{"formula": "ordered Cd0.25Zn0.75Te0.25S0.25Se0.5", "sg": "Amm2", "xc": "MACE-MPA-0 (machine-learned potential)", "polycrystalline transverse sound velocity [km s⁻¹]": 1.913, "θ_D from the mean sound velocity [K]": 215.8}
{"formula": "Cd2TlPd6Pt3", "sg": "C2/m", "xc": "DFT-PBEsol", "polycrystalline transverse sound velocity [km s⁻¹]": 1.682, "θ_D from the mean sound velocity [K]": 225.8}
{"formula": "HgZn3SeTe2S", "sg": "Pm", "xc": "PET-OMat-S (machine-learned potential)", "polycrystalline transverse sound velocity [km s⁻¹]": 1.941, "θ_D from the mean sound velocity [K]": 214.9}
{"formula": "Cu2MgSiS2Te2", "sg": "Fmm2", "xc": "DFT-PBEsol", "polycrystalline transverse sound velocity [km s⁻¹]": 2.248, "θ_D from the mean sound velocity [K]": 267.0}
{"formula": "Ga2InAsP2", "sg": "I-4m2", "xc": "DFT-PBEsol", "polycrystalline transverse sound velocity [km s⁻¹]": 2.947, "θ_D from the mean sound velocity [K]": 344.7}
{"formula": "WLuN3", "sg": "P21/m", "xc": "DFT-PBEsol", "polycrystalline transverse sound velocity [km s⁻¹]": 2.218, "θ_D from the mean sound velocity [K]": 301.1}
{"formula": "Cd3HgSSeTe2", "sg": "Amm2", "xc": "Stillinger-Weber (force field)", "polycrystalline transverse sound velocity [km s⁻¹]": 1.882, "θ_D from the mean sound velocity [K]": 201.7}
{"formula": "PbCo2La2Si", "sg": "P4mm", "xc": "DFT-PBEsol", "polycrystalline transverse sound velocity [km s⁻¹]": 1.788, "θ_D from the mean sound velocity [K]": 214.8}
{"formula": "Te", "sg": "R-3", "expt.": "Te (P3121): Debye temperature 153.15 K; Te (P3221): transverse speed of sound 1.41 km/s (polycrystal, 98% dense, ultrasonic pulse-echo)", "xc": "DFT-r2SCAN", "polycrystalline transverse sound velocity [km s⁻¹]": 1.340, "θ_D from the mean sound velocity [K]": 131.8}
{"formula": "ordered Mg2PbSe2.5S0.5", "sg": "C2/m", "xc": "MACE-MPA-0+D3(BJ) (machine-learned potential)", "polycrystalline transverse sound velocity [km s⁻¹]": 2.446, "θ_D from the mean sound velocity [K]": 287.3}
{"formula": "ordered TlInBr0.5Cl2.5", "sg": "P1", "xc": "PET-OMAD-S (machine-learned potential)", "polycrystalline transverse sound velocity [km s⁻¹]": 0.865, "θ_D from the mean sound velocity [K]": 92.33}
{"formula": "Al2Pt5Gd", "sg": "I4/mmm", "xc": "DFT-r2SCAN", "polycrystalline transverse sound velocity [km s⁻¹]": 2.104, "θ_D from the mean sound velocity [K]": 279.4}
{"formula": "Au2AgPd9", "sg": "P-3m1", "xc": "PET-OMat-S (machine-learned potential)", "polycrystalline transverse sound velocity [km s⁻¹]": 1.818, "θ_D from the mean sound velocity [K]": 243.0}
{"formula": "GaNaGeSe2S2", "sg": "C2", "xc": "PET-OMAD-S (machine-learned potential)", "polycrystalline transverse sound velocity [km s⁻¹]": 1.707, "θ_D from the mean sound velocity [K]": 192.7}
{"formula": "ordered Sn1.5Ge0.5C", "sg": "Imm2", "xc": "DFT-PBEsol", "polycrystalline transverse sound velocity [km s⁻¹]": 2.902, "θ_D from the mean sound velocity [K]": 357.2}
{"formula": "ordered Zr0.5Ti2.5Sn", "sg": "I4/mmm", "xc": "DFT-PBEsol", "polycrystalline transverse sound velocity [km s⁻¹]": 2.535, "θ_D from the mean sound velocity [K]": 323.2}
{"formula": "Au4Rh3Ru", "sg": "C222", "xc": "PET-OMat-S (machine-learned potential)", "polycrystalline transverse sound velocity [km s⁻¹]": 1.898, "θ_D from the mean sound velocity [K]": 252.9}
{"formula": "ordered Ga0.2Al0.8P", "sg": "I-4", "xc": "DFT-PBEsol", "polycrystalline transverse sound velocity [km s⁻¹]": 4.169, "θ_D from the mean sound velocity [K]": 505.5}
{"formula": "Zn2HgCd3TeSe5", "sg": "Cm", "xc": "Stillinger-Weber (force field)", "polycrystalline transverse sound velocity [km s⁻¹]": 2.155, "θ_D from the mean sound velocity [K]": 238.4}
{"formula": "Fe3Sn2Pb", "sg": "P-6m2", "xc": "DFT-PBEsol", "polycrystalline transverse sound velocity [km s⁻¹]": 2.365, "θ_D from the mean sound velocity [K]": 300.0}
{"formula": "SrCa3Pt6Cu2", "sg": "R3m", "xc": "PET-OMat-S (machine-learned potential)", "polycrystalline transverse sound velocity [km s⁻¹]": 2.078, "θ_D from the mean sound velocity [K]": 260.1}
{"formula": "Al7P2AsSb4", "sg": "R3m", "xc": "DFT-PBEsol", "polycrystalline transverse sound velocity [km s⁻¹]": 2.978, "θ_D from the mean sound velocity [K]": 334.9}
{"formula": "Pt3Ag", "sg": "Pmmm", "xc": "DFT-r2SCAN", "polycrystalline transverse sound velocity [km s⁻¹]": 1.665, "θ_D from the mean sound velocity [K]": 223.7}
{"formula": "ordered Sr0.25Ca0.75O", "sg": "P-43m", "xc": "rigid-ion Morse (force field)", "polycrystalline transverse sound velocity [km s⁻¹]": 1.616, "θ_D from the mean sound velocity [K]": 203.4}
{"formula": "Al2Cu3Ti", "sg": "P4/mmm", "xc": "DFT-r2SCAN", "polycrystalline transverse sound velocity [km s⁻¹]": 3.440, "θ_D from the mean sound velocity [K]": 481.2}
{"formula": "BiScLi2Te4", "sg": "P2/m", "xc": "rev-vdW-DF2", "polycrystalline transverse sound velocity [km s⁻¹]": 1.954, "θ_D from the mean sound velocity [K]": 212.1}
{"formula": "ordered Cd0.5Hg0.5S0.25Se0.25Te0.5", "sg": "Cmm2", "xc": "PET-OMAD-S (machine-learned potential)", "polycrystalline transverse sound velocity [km s⁻¹]": 1.353, "θ_D from the mean sound velocity [K]": 145.6}
{"formula": "Fe2Co2Al", "sg": "R-3m", "xc": "DFT-HSE06", "polycrystalline transverse sound velocity [km s⁻¹]": 3.861, "θ_D from the mean sound velocity [K]": 552.5}
{"formula": "ordered Ba2SiSe1.5S2.5", "sg": "P1", "xc": "SevenNet-l3i5 (machine-learned potential)", "polycrystalline transverse sound velocity [km s⁻¹]": 1.546, "θ_D from the mean sound velocity [K]": 167.1}
{"formula": "Cu2B2S3Se", "sg": "C2", "xc": "DFT-PBEsol", "polycrystalline transverse sound velocity [km s⁻¹]": 3.681, "θ_D from the mean sound velocity [K]": 501.7}
{"formula": "K2CdThS4", "sg": "P2/m", "xc": "DFT-PBEsol", "polycrystalline transverse sound velocity [km s⁻¹]": 2.079, "θ_D from the mean sound velocity [K]": 234.2}
{"formula": "Na4H2O2BrCl", "sg": "Pm", "xc": "DFT-PBEsol", "polycrystalline transverse sound velocity [km s⁻¹]": 2.032, "θ_D from the mean sound velocity [K]": 270.3}